DFT results

PBEsol predicts that H4SeY2 (space group R-3m, rhombohedral) (remark: without LO-TO splitting) has a highest phonon wavenumber at q = 0 (without LO–TO splitting) of 1223 cm⁻¹. PBEsol gives CuAlBr4 (space group I-4) (on the lattice of CuAlCl4) (remark: without LO-TO splitting) a highest phonon wavenumber at q = 0 (without LO–TO splitting) of 396 cm⁻¹. r2SCAN gives Lu2O4Sr (space group Fd-3m, cubic) (remark: without LO-TO splitting) a highest phonon wavenumber at q = 0 (without LO–TO splitting) of 592 cm⁻¹. PET-OMat-S (machine-learned potential) gives In2KLiSe4 (space group I-4, tetragonal) (remark: doubtful: it relaxed to a cell whose proportions differ from the given one's by over 8%; without LO-TO splitting) a highest phonon wavenumber at q = 0 (without LO–TO splitting) of 218 cm⁻¹. PBEsol gives Al3As4In (space group Pmm2, orthorhombic) (remark: without LO-TO splitting) a highest phonon wavenumber at q = 0 (without LO–TO splitting) of 369 cm⁻¹. PET-OMat-S (machine-learned potential) predicts that Fe3O5Sr2 (space group Cmmm, orthorhombic) (remark: without LO-TO splitting) has a highest phonon wavenumber at q = 0 (without LO–TO splitting) of 581 cm⁻¹. r2SCAN predicts that Ga2S2Se (space group Cc, monoclinic) (-3% (001) biaxial strain) (remark: without LO-TO splitting) has a highest phonon wavenumber at q = 0 (without LO–TO splitting) of 405 cm⁻¹. LDA predicts that K2Li3I5 (space group C2/m) (remark: without LO-TO splitting) has a highest phonon wavenumber at q = 0 (without LO–TO splitting) of 347 cm⁻¹. PET-OMat-S (machine-learned potential) predicts that Al4RhRu3 (space group Cmmm, orthorhombic) (remark: without LO-TO splitting) has a highest phonon wavenumber at q = 0 (without LO–TO splitting) of 341 cm⁻¹. PBEsol gives As6Hf4PbSn (space group I-42m, tetragonal) (+1.6% (100) biaxial strain) (remark: without LO-TO splitting) a highest phonon wavenumber at q = 0 (without LO–TO splitting) of 242 cm⁻¹. PET-OMat-S (machine-learned potential) predicts that CdHfPd6 (space group P4/mmm, tetragonal) (same cell size and shape as HfPd6In) (remark: without LO-TO splitting) has a highest phonon wavenumber at q = 0 (without LO–TO splitting) of 187 cm⁻¹. PET-OMat-S (machine-learned potential) gives Ga6AlSb7 (space group I-4m2) (remark: without LO-TO splitting) a highest phonon wavenumber at q = 0 (without LO–TO splitting) of 324 cm⁻¹. HISS gives CuNi4Sc (space group F-43m, cubic) (under an applied pressure of 4 GPa) (remark: without LO-TO splitting) a highest phonon wavenumber at q = 0 (without LO–TO splitting) of 415 cm⁻¹. MACE-MPA-0 (machine-learned potential) predicts that Pb5S4Se (space group R3m, rhombohedral) (remark: without LO-TO splitting) has a highest phonon wavenumber at q = 0 (without LO–TO splitting) of 240 cm⁻¹. PBEsol gives Ag2CuPt3 (space group P-3m1, trigonal) (remark: without LO-TO splitting) a highest phonon wavenumber at q = 0 (without LO–TO splitting) of 246 cm⁻¹. r2SCAN+D3(BJ) predicts that MgLa2GeO6 (space group R-3) (remark: without LO-TO splitting) has a highest phonon wavenumber at q = 0 (without LO–TO splitting) of 738 cm⁻¹. Tersoff (force field) predicts that zincblende GeSi (-1.2% (110) biaxial strain) (remark: without LO-TO splitting) has a highest phonon wavenumber at q = 0 (without LO–TO splitting) of 460 cm⁻¹. Experimentally, Si0.5Ge0.5 (diamond-type random alloy, Fd-3m) has a highest zone-centre phonon of 490 cm⁻¹ (film, 300 K, Raman scattering). r2SCAN+D3(BJ) gives δ-GaSe (space group P63mc) (+2% uniaxial strain along [1-100], other dimensions held) (remark: without LO-TO splitting) a highest phonon wavenumber at q = 0 (without LO–TO splitting) of 306 cm⁻¹. As measured, unstrained GaSe (ε, P-6m2) has a highest zone-centre phonon of 308 cm⁻¹ (298 K, A1' mode, Raman). vdW-DF3-opt2 predicts that AsIS (space group C2/m, monoclinic) (remark: without LO-TO splitting) has a highest phonon wavenumber at q = 0 (without LO–TO splitting) of 346 cm⁻¹. PET-OMAD-S (machine-learned potential) gives AlCa2Zn (space group Cmcm, orthorhombic) (remark: without LO-TO splitting) a highest phonon wavenumber at q = 0 (without LO–TO splitting) of 302 cm⁻¹. HSE12s predicts that Cd2CuGaTe4 (space group I-4, tetragonal) (remark: without LO-TO splitting) has a highest phonon wavenumber at q = 0 (without LO–TO splitting) of 209 cm⁻¹. PBEsol predicts that TeY5 (space group P4/mmm, tetragonal) (remark: without LO-TO splitting) has a highest phonon wavenumber at q = 0 (without LO–TO splitting) of 160 cm⁻¹. HSE06+D3(BJ) gives AgAuS2 (space group C2/m, monoclinic) (ε_[100] = -1%, uniaxial) (remark: without LO-TO splitting) a highest phonon wavenumber at q = 0 (without LO–TO splitting) of 350 cm⁻¹. PBEsol+D3(BJ) gives F4Ge (space group I-43m, cubic) (under an applied pressure of 2 GPa) (remark: without LO-TO splitting) a highest phonon wavenumber at q = 0 (without LO–TO splitting) of 720 cm⁻¹. r2SCAN predicts that Al5As5In2P2 (space group R3m, rhombohedral) (remark: without LO-TO splitting) has a highest phonon wavenumber at q = 0 (without LO–TO splitting) of 403 cm⁻¹. PET-OMat-S (machine-learned potential) predicts that LaTi2SnC (space group P4/mmm) (remark: without LO-TO splitting) has a highest phonon wavenumber at q = 0 (without LO–TO splitting) of 492 cm⁻¹. HSE06 predicts that Ag2IrY3 (space group P-3m1, trigonal) (remark: without LO-TO splitting) has a highest phonon wavenumber at q = 0 (without LO–TO splitting) of 170 cm⁻¹. HSE06 predicts that AsPd5Zn (space group P4/mmm, tetragonal) (same cell size and shape as Pd5ZnP) (remark: without LO-TO splitting) has a highest phonon wavenumber at q = 0 (without LO–TO splitting) of 267 cm⁻¹. HSE06 predicts that HfMo4Sc (space group F-43m, cubic) (under an applied pressure of 2.5 GPa) (remark: without LO-TO splitting) has a highest phonon wavenumber at q = 0 (without LO–TO splitting) of 327 cm⁻¹. SevenNet-0 (machine-learned potential) gives ScAg4Al (space group F-43m) (on the lattice of ScCu4Al) (remark: without LO-TO splitting) a highest phonon wavenumber at q = 0 (without LO–TO splitting) of 536 cm⁻¹. HSE06 gives Ba2O2Te (space group C2/m, monoclinic) (remark: without LO-TO splitting) a highest phonon wavenumber at q = 0 (without LO–TO splitting) of 933 cm⁻¹. PBEsol gives RhTi2 (space group I4/mmm, tetragonal) (ε_[001] = -2%, uniaxial) (remark: without LO-TO splitting) a highest phonon wavenumber at q = 0 (without LO–TO splitting) of 350 cm⁻¹.